First-principles data

1. wurtzite GaN [P63mc]: HSE calculated electronic band gap 3.24 eV; vs lab value: band gap = 3.4 eV (wurtzite, optical)
2. hafnium nickel germanide (Hf$_4$Ni$_7$Ge$_6$) [#229], -0.8% uniaxial strain along [001]: MACE-MPA-0 (machine-learned potential) E$_{strained}$ − E$_{unstrained}$ 0.622 meV per atom, uniaxial stress (tension positive) -1.722 GPa
3. sodium indium telluride (NaInTe$_2$) [#140]: HSE06+D3(BJ) calculated minimum direct band gap 1.525 eV
4. TiMoCoNi [F-43m]: EAM (force field) lowest ω$_{opt}$(Γ) (< 0 if imaginary) 187.3 cm⁻¹
5. In$_2$SeS [#6], -3% uniaxial strain along [100]: PBE+D3(BJ) unit cell dimension a 6.642 Å, unit cell dimension b 4.001 Å, unit-cell parameter c 8.605 Å, volumetric mass density 5.161 g/cc, nearest-neighbor distance averaged over all atoms 2.557 Å, shortest Se–X distance (X in the first shell) 2.636 Å
6. intermetallic MoRe [#156], at 16 GPa: r²SCAN density of states N(E) averaged over approximately E$_F$ ± 0.2 eV 1.029 states/eV per atom, mean Fermi speed 4.013 10⁵ m/s
7. calcium strontium tin oxide (CaSrSn$_2$O$_6$) [#123]: r²SCAN (remark: doubtful) orientationally averaged effective hole mass (harmonic average) 1.039 m₀
8. cadmium zinc telluride (CdZn$_2$Te$_3$) [#156]: GW (G₀W₀@PBE) calculated minimum direct band gap 1.399 eV
9. BaS3 [P-421m]: HSE06@PBE calculated minimum direct band gap 2.405 eV; vs lab value: BaS3 (P-421m): optical gap = 2.6 eV (give or take 0.1, at room temperature, from a Tauc plot of transmittance, on a polycrystalline film)
10. hafnium zirconium niobium oxide (Hf$_2$ZrNbO$_8$) [#25], +2% uniaxial strain along [100], other dimensions held: GGA-PBEsol (remark: doubtful) density of states N(E) averaged over approximately E$_F$ ± 0.4 eV 0.253 states/eV per atom
11. lanthanum manganese titanium oxide (La$_3$Mn$_5$TiO$_{14}$) [#150]: PBE+U mean atomic volume 13.8 Å3/atom
12. GST225 (Ge$_2$Sb$_2$Te$_5$) [#8], +1.2% biaxial strain in the (100) plane: HSE03 calculated electronic band gap 0.00 eV; vs lab value: unstrained Ge2Sb2Te5 (amorphous): optical gap = 0.7 eV (Tauc gap, r = 2, approximate, Tauc plot)
13. hafnium zirconium titanium nitride (HfZr$_3$Ti$_2$N$_6$) [#164]: GGA-PBEsol unit cell dimension a 3.139 Å, unit-cell parameter c 15.35 Å, volumetric mass density 8.016 g/cc, nearest-neighbor distance averaged over all atoms 2.195 Å, shortest N–X distance (X in the first shell) 2.149 Å, maximum distance from N to its first-shell neighbors 2.280 Å
14. In2PSb [R3m]: GGA-PBEsol formation enthalpy -0.08 eV atom⁻¹
15. greenockite (cadmium monosulfide): HSE calculated electronic band gap 1.96 eV; vs lab value: band gap = 2.4 eV (295 K)
16. indium(II) selenide (InSe), isolated sheet, +2.4% biaxial strain in its plane: GGA-PBE conduction-band effective mass 0.17 m₀